According to r2SCAN, W substituting for Sn in SrSnO3 in Imma (1 in 6) has a unit-cell parameter a of 5.696 Å, a cell parameter along the b axis of 8.081 Å, a unit cell dimension c of 5.748 Å, an average bond length at the dopant site (6 nearest neighbors) of 2.037 Å and a relative change in volume per atom of -0.264 %. According to PBEsol, Pb3SSe2 in C2/m has a unit-cell parameter a of 7.392 Å, a cell parameter along the b axis of 4.268 Å, a unit cell dimension c of 10.45 Å, a density ρ of 8.174 g/cm3, an average nearest-neighbour interatomic distance of 3.005 Å and a mean separation ⟨d⟩ between selenium and its 6 closest neighbors of 3.044 Å. At the r2SCAN level, tetragonal InSn in No. 141 shows a unit-cell parameter a of 5.032 Å, a unit cell dimension c of 8.459 Å, a density ρ of 7.244 g/cm3, an average nearest-neighbour interatomic distance of 3.286 Å and a shortest interatomic distance of 3.286 Å. According to PBEsol, monoclinic Li₂NiO₃ in No. 12 has a unit-cell parameter a of 4.846 Å, a cell parameter along the b axis of 8.382 Å, a unit cell dimension c of 4.935 Å, a density ρ of 4.234 g/cm3, an average nearest-neighbour interatomic distance of 1.913 Å and an interaxial angle β in the conventional cell of 109.3 °. Measurements on it find a = 4.91, b = 8.464, c = 4.978 Å (powder, joint synchrotron X-ray and neutron Rietveld refinement, on the paper's own axes). According to r2SCAN, Ta substituting for Nb in Nb2C in Pbcn (1 in 16) has a unit-cell parameter a of 4.956 Å, a cell parameter along the b axis of 6.259 Å, a unit cell dimension c of 5.425 Å, an average bond length at the dopant site (3 nearest neighbors) of 2.187 Å and a relative change in volume per atom of -0.114 %. At the r2SCAN level, Sb substituting for Pb in Ba3ScPb2O9 in P-3m1 (1 in 4) shows a unit-cell parameter a of 5.946 Å, a unit cell dimension c of 7.312 Å, an average bond length at the dopant site (6 nearest neighbors) of 1.999 Å and a relative change in volume per atom of -2.475 %. At the r2SCAN level, Ta substituting for Hf (next to 2 C and 1 N) in Hf4CN in Cmmm (1 in 16) shows a unit-cell parameter a of 7.564 Å, a cell parameter along the b axis of 7.533 Å, a unit cell dimension c of 3.278 Å, an average bond length at the dopant site (3 nearest neighbors) of 2.199 Å and a relative change in volume per atom of -0.977 %. According to r2SCAN, tetragonal Sr₂Pt₃AuGe₄ in No. 115 has a unit-cell parameter a of 4.473 Å and a unit cell dimension c of 10.03 Å. At the r2SCAN level, rhombohedral Mg₃Ag₄Al in No. 166 shows a unit-cell parameter a of 4.612 Å and a unit cell dimension c of 22.67 Å. At the r2SCAN level, Pt substituting for Co in CoNi2Ga3 in P4/mmm (1 in 4) shows a unit-cell parameter a of 2.937 Å, a unit cell dimension c of 8.463 Å, an average bond length at the dopant site (8 nearest neighbors) of 2.596 Å and a relative change in volume per atom of 3.258 %. At the r2SCAN+D3(BJ) level, trigonal ordered Ga₀.₈₇₅Al₀.₁₂₅Te₀.₁₂₅Se₀.₈₇₅ in No. 156 shows a unit-cell parameter a of 3.795 Å and a unit cell dimension c of 32.49 Å. According to r2SCAN, tetragonal Zr₂IrNi₃Si₄ in No. 115 has a unit-cell parameter a of 3.845 Å and a unit cell dimension c of 9.434 Å.